Calculated properties

rev-vdW-DF2 predicts that ordered MoSe$_{0.5}$Te$_{1.5}$ [P3m1, no. 156] (-2% uniaxial strain along [0001]) has a mean transverse strain of 0.173 %.
TPSS gives In4AlAs5 [R3m] (remark: doubtful: the gap is so narrow that the bands may be crossed or inverted) a calculated smallest direct gap of 0.101 eV.
LDA (VWN) predicts that LiIr [P-6m2] (+6.75% shear strain between [0001] and [11-20]) (remark: doubtful) has a mean Fermi velocity of 5.065 10⁵ m/s.
DFT-PBEsol gives WZ InP (-1% biaxial strain in the (0001) plane) a lowest optical phonon at the zone centre (negative if imaginary) of 49.39 cm⁻¹.
As measured, NbC (Fm-3m) has a density of 7.8 g/cm³ (face-centred cubic) and a = 4.47 Å (face centered cubic). DFT-PBE gives rock-salt NbC [Fm-3m] a density of 7.737 g/cm³, a mean distance to the nearest neighbour of 2.241 Å, a lattice constant a of 4.483 Å and a mean distance from the Nb site to its 6 nearest neighbours of 2.241 Å.
mBJ predicts that Sr4Te3Se [Pm-3m] has a calculated band gap of 2.44 eV.
PET-OMat-S (machine-learned potential) gives ThGeSe [I4/mmm, no. 139] (+2.4% uniaxial strain along [100]) a volume of 24.7 Å³/atom.
DFT-PBEsol gives NbMoN2 [R-3m] a density of 8.834 g/cm³, a mean distance to the nearest neighbour of 2.166 Å, a lattice constant a of 3.097 Å, a lattice constant c of 14.72 Å and a mean distance from the Nb site to its 6 nearest neighbours of 2.173 Å.
DFT (LDA) gives Cd3Al2O6 [R3m] (remark: doubtful) a density of states within about 0.4 eV of the Fermi level of 0.046 states/eV per atom.
PBE+U gives V$_{3}$YSrO$_{7}$ [Cmm2, no. 35] a net magnetic moment of 0.00 μB/atom.
DFT-PBEsol predicts that Zr$_{2}$BiNaO$_{6}$ [P4mm, no. 99] has a formation energy of -2.64 eV/atom.
r²SCAN+rVV10 predicts that Al$_{2}$Ga$_{2}$N$_{3}$As [P3m1, no. 156] (+2% uniaxial strain along [11-20], other dimensions held) has a density of states within about 0.2 eV of the Fermi level of 0.123 states/eV per atom.
MACE-MPA-0+D3(BJ) (machine-learned potential) gives HfZr$_{2}$SiO$_{8}$ [I$\bar{4}$, no. 82] a bulk modulus of 214 GPa.
DFT (LDA) gives NiAs-type TiSb (+1% uniaxial strain along [0001]) a density of states within about 0.2 eV of the Fermi level of 0.923 states/eV per atom, a mean Fermi velocity of 2.532 10⁵ m/s, an energy relative to the unstrained cell of 0.635 meV/atom and a uniaxial stress, positive in tension of 0.679 GPa.
SevenNet-0 (machine-learned potential) predicts that SbSe2F [P42/mmc] has a volume of 34.2 Å³/atom.
DFT-PBEsol gives YLaTe$_{3}$ [P3m1, no. 156] a density of 6.028 g/cm³, a mean distance to the nearest neighbour of 3.117 Å, a lattice constant a of 4.964 Å, a lattice constant c of 7.884 Å and a mean distance from the Te site to its first shell of neighbours of 3.468 Å.
DFT-r2SCAN gives In$_{6}$P$_{5}$As [C222, no. 21] a hole mass (harmonic mean over directions) of 0.152 m_e.
DFT-PBEsol predicts that wurtzite InN (+2% biaxial strain in the (0001) plane) has a strain normal to the (0001) plane of -1.645 %.
DFT-r2SCAN gives Mn5Si3-type Y$_{5}$Si$_{3}$ (-0.5% uniaxial strain along [0001]) a density of states within about 0.4 eV of the Fermi level of 0.556 states/eV per atom, an energy relative to the unstrained cell of 0.208 meV/atom and a uniaxial stress, positive in tension of -0.572 GPa.
DFT-PBEsol gives PbFeO2 [P4/mmm] a density of 8.917 g/cm³, a mean distance to the nearest neighbour of 2.380 Å, a lattice constant a of 3.398 Å, a lattice constant c of 4.760 Å and a mean distance from the Pb site to its 6 nearest neighbours of 2.395 Å.
GFN1-xTB (tight binding) gives ordered InP$_{0.25}$As$_{0.75}$ [Pmm2, no. 25] a shear modulus (Hill average) of 15.21 GPa, a Young's modulus (Hill average) of 41.86 GPa, a Poisson's ratio (Hill average) of 0.376, a Vickers hardness (empirical estimate) of 2.297 GPa, a longitudinal speed of sound in a polycrystal of 3.777 km/s and a transverse speed of sound in a polycrystal of 1.684 km/s.
DFT-PBEsol gives Mg4MnO5 [I4/mmm] (+1% biaxial strain in the (001) plane) a volume of 9.7 Å³/atom.
rVV10 gives Mo2S3Se [P3m1] a calculated smallest direct gap of 1.141 eV.
PW91 gives MoW$_{2}$Nb [P4mm, no. 99] a density of states within about 0.2 eV of the Fermi level of 0.446 states/eV per atom and a mean Fermi velocity of 7.569 10⁵ m/s.
DFT-r2SCAN gives filled skutterudite Co$_{4}$NaSb$_{12}$ a density of states within about 0.4 eV of the Fermi level of 0.364 states/eV per atom.
HSEsol gives TiCuF$_{6}$ [P$\bar{1}$, no. 2] a largest spin moment on one atom of 0.845 μB.
Experimentally, unstrained MgSiP2 (chalcopyrite, I-42d) has a band gap of 2.34 eV (UV-vis-NIR transmittance). PBE+D3 gives chalcopyrite MgSiP2 [I-42d] (+3% biaxial strain in the (001) plane, other dimensions held) a calculated band gap of 1.43 eV.
DFT-r2SCAN predicts that ordered Sn$_{0.25}$Si$_{0.75}$ [P$\bar{4}$m2, no. 115] has a lowest optical phonon at the zone centre (negative if imaginary) of 108.5 cm⁻¹.
SevenNet-0 (machine-learned potential) predicts that TiHf$_{2}$C$_{2}$O [I4/mmm, no. 139] (remark: without LO-TO splitting) has a highest zone-center phonon frequency of 594 cm-1.
PET-OMAD-S (machine-learned potential) gives Ga$_{2}$InAs$_{3}$ [Imm2, no. 44] a volume of 24.5 Å³/atom.
DFT-PBE predicts that MgZn3O4 [Pmn21] has a formation energy of -1.75 eV/atom.
optB88-vdW gives PbAg$_{2}$GeTe$_{4}$ [Ama2, no. 40] (-2.4% biaxial strain in the (001) plane, other dimensions held) a mean electron effective mass of 0.50 m_e.